Simulation summary

Li4YNbN4 [P2/m] / DFT (PBE) / hole effective mass m_h* harmonically averaged over directions: 0.499 mₑ
ordered ZnSe0.75Te0.25 [Cm] / DFT (PBEsol) / hole effective mass m_h* harmonically averaged over directions: 0.268 mₑ
3R-WS2 [R3m], -1.2% biaxial strain in the (0001) plane / GFN1-xTB (tight binding) / hole effective mass m_h* harmonically averaged over directions: 0.649 mₑ / elastic strain energy: 3.750 meV atom⁻¹ / average in-plane stress (σ_xx + σ_yy)/2 (tensile > 0): -3.028 GPa [measured: WS2 (single layer, P63/mmc): hole mass 0.4 m_e (monolayer, film, 110 K, ARPES)]
ordered Sc0.4Al0.2Ga0.4N [R3m] / DFT (r2SCAN) / hole effective mass m_h* harmonically averaged over directions: 0.747 mₑ
SnWO5 [Pmn21] / DFT (PBE) / hole effective mass m_h* harmonically averaged over directions: 2.473 mₑ
Ga3B3N5As [Cm], +1.6% strain applied along the [100] axis / DFT (PBEsol) (remark: doubtful) / hole effective mass m_h* harmonically averaged over directions: 0.391 mₑ
Pb3Ge5S3Se5, sheet / r²SCAN+rVV10 / hole effective mass m_h* harmonically averaged over directions: 0.326 mₑ
RbKSe3 [Cmc2_1] / DFT (PBEsol) / hole effective mass m_h* harmonically averaged over directions: 1.210 mₑ
ordered CuIn0.75Al0.25O2 [P2/m], at p = 6 GPa / SCAN (remark: doubtful) / hole effective mass m_h* harmonically averaged over directions: 3.115 mₑ
Mg3ZnSe4 [Cmmm] / DFT (PBEsol) (remark: doubtful) / hole effective mass m_h* harmonically averaged over directions: 0.554 mₑ
Na2PtO2 [Immm], +2.4% biaxial strain in the (001) plane / DFT (PBEsol) (remark: doubtful) / hole effective mass m_h* harmonically averaged over directions: 2.308 mₑ
CsBa2AsCl2 [P-6m2] / revPBE (remark: doubtful) / hole effective mass m_h* harmonically averaged over directions: 1.601 mₑ
Sc2PbZrO6 [Pmn2_1] / DFT (PBE) / hole effective mass m_h* harmonically averaged over directions: 1.954 mₑ
B2PSb [R3m] / BLYP / hole effective mass m_h* harmonically averaged over directions: 0.259 mₑ
anti-Ruddlesden–Popper Ca4As2O [I4/mmm], +1% uniaxial strain along [001] / DFT (PBE) / hole effective mass m_h* harmonically averaged over directions: 0.344 mₑ
ordered In0.5GaAl0.5O3 [Cm], +1% strain applied along the [010] axis / DFT (r2SCAN) / hole effective mass m_h* harmonically averaged over directions: 2.814 mₑ